Simulation summary

- monoclinic hafnium dioxide (P2₁/c), +2% biaxial strain in the (001) plane: GGA-PBE lattice constant a 5.267 Å, lattice constant b 5.313 Å, lattice constant c 5.271 Å, density 9.640 g/cm³, mean distance to the nearest neighbour 2.120 Å, shortest distance from O to its first shell of neighbours 2.089 Å [expt.: HfO2 (P21/c): a = 5.116, b = 5.172, c = 5.295 Å (on the paper's own axes); unstrained HfO2 (monoclinic, baddeleyite type, P21/c): density 10.108 g/cm³ (298 K, X-ray density)]